First-principles data

According to DFT-PBEsol, monoclinic Ba₂O₄Ti has a bulk modulus of 71 GPa.

According to r2SCAN+rVV10, As₃GeTh₄ in Pm-3m has a net magnetization of 0.00 μB/atom.

According to DFT-r2SCAN, a (112) slab of Ga₄Sr in I4/mmm has a work function Φ of 3.76 eV.

At the DFT-r2SCAN level, Ni5P4 in P63mc shows a theoretical band-gap energy of 0.00 eV.

According to DFT-r2SCAN, HgZn3Se4 in Pmn21 has a bulk modulus of 61 GPa.

At the DFT-r2SCAN level, CaLaNbO₆Zn in Pc (no spin) shows an E_form of -3.03 eV per atom.

At the r2SCAN+rVV10 level, CdGaSSb in Pmn2₁ shows a theoretical density of 5.24 g cm⁻³, an energy above the lowest-energy combination of other phases of 17 meV per atom and a cohesive energy of 3.04 eV per atom.

At the DFT-r2SCAN level, CoGdIn₅ in P4/mmm shows a site magnetic moment (max.) of 7.18 μB, a magnetization of 0.00 T, an absolute DOS spin polarization at E_F of 0.00 % and a magnetic energy difference ΔE = E_other − E_FM (lowest-energy other order) of -23 meV per magnetic atom.

According to DFT-r2SCAN, arsenopyrite-type CoSb₂ has a net magnetization of 0.00 μB/atom.

According to r2SCAN+rVV10, GaO in Imm2 has a bulk modulus of 67 GPa.

According to r2SCAN+D4, BiB15Se16 in Cm has an E_form of -0.09 eV per atom.

According to DFT-r2SCAN, CeRhIn5 in P4/mmm has a site magnetic moment (max.) of 0.96 μB, a magnetization of 0.00 T, an absolute DOS spin polarization at E_F of 0.00 % and a magnetic energy difference ΔE = E_other − E_FM (lowest-energy other order) of -12 meV per magnetic atom. As measured, it has an ordered moment of 0.59 μB (tetragonal HoCoGa5-type, single crystal, for Ce, neutron diffraction refinement).

At the DFT-r2SCAN level, BaIn₂Ir in Cmcm shows a theoretical density of 8.82 g cm⁻³, an energy above the lowest-energy combination of other phases of -5 meV per atom, a cohesive energy of 3.99 eV per atom and a density of states at the Fermi energy of 0.48 per eV per atom.

At the r2SCAN+U level, Sr7Cu16MgO24 in C2 shows a G of 44 GPa and a Young's modulus of 115 GPa.

At the DFT-r2SCAN level, a neutral vacant N site in N₄TaTi₃ in Pm-3m shows a vacancy-induced Δμ_tot of 0.00 μB.

According to DFT-r2SCAN, Ag4CdGe2S7 in Cc has an average volume per atom of 22.7 Å³ per atom. Experimentally, it has a volume of 22.37 Å³/atom (diffraction).

According to r2SCAN+rVV10, Cu2HgSnTe2Se2 in Fmm2 has a bulk modulus of 56 GPa.

At the DFT-r2SCAN level, a (001) slab of MgN₅Ti₄ in I4/m (remark: on (001), next to N and Ti) shows a dissociative adsorption barrier of gas-phase N₂ (r2SCAN) of 3.81 eV, a ΔE‡_diss(N₂*, r²SCAN) of 4.04 eV, an E_TS(N₂ dissociation, r²SCAN) of 3.807 eV and a r²SCAN co-adsorption energy of adjacent N₂ fragments of 2.55 eV.

According to an optimally tuned hybrid (PBE-based), Ba2CuScO4 in P4/mmm has a tuned fraction of short-range exact exchange of 23.9 % and a spread of the WF selected for tuning of 2.21 Å².

According to r2SCAN+rVV10, CuLuO₂ in R-3m has a G of 39 GPa and a Young's modulus of 107 GPa.

At the r2SCAN+rVV10 level, cubic perovskite BiKO₃ shows an average volume per atom of 14.6 Å³ per atom.

According to DFT-r2SCAN, a (100) slab of suolunite (Ca₂Si₂O₅(OH)₂·H₂O) in Fdd2 (remark: perhaps lowered by a distortion) has a specific surface energy of 0.72 J/m2.

According to DFT-r2SCAN, Ir₃La₆Pt in R3 has an E_form of -0.82 eV per atom.

According to DFT-r2SCAN, CuInAl4S8 in F-43m has an E_form of -1.09 eV per atom.

At the the study of adsorption in HSE06+D4 (starting from r2SCAN+rVV10's structures) level, a (010) slab of IIn in Cmcm shows a CO adsorption energy (HSE06+D4) of -0.114 eV.

At the DFT-r2SCAN level, a (010) slab of AgSbTe in Pnma shows a work function Φ of 4.98 eV.

According to RPBE, a (11-23) slab of OZr₃ in R-3c has a H adsorption energy (RPBE) of -1.17 eV.

According to r2SCAN+rVV10, Zr3Tc2In in P4/mmm has a surface energy of the most stable facet and termination of 1.48 J/m2 and a work function Φ for the most stable facet and termination of 3.84 eV.

According to the RPA on a reaction (on r2SCAN's orbitals, with some energies from r2SCAN), Mn5Si3-type Nb₅Si₃ (reaction: uptake_O2) (remark: from its rivals) has a RPA energy released on O₂ uptake of 7.83 eV per molecule.

According to DFT-r2SCAN, an isolated Cl impurity in CTa₃ in R-3m has an E_sol(Cl_C) of 1.98 eV, a solution energy of Cl on the C site at saturation of 4.14 eV and a Cl_C defect relaxation volume ΔV_rel of 8.9 Å³.

At the DFT-r2SCAN level, the (101) surface of BaZnBiAs in I4/mmm shows a specific surface energy of 0.47 J/m2.

According to DFT-r2SCAN, AsRb₂S₃ in C2/m has an average volume per atom of 34.6 Å³ per atom.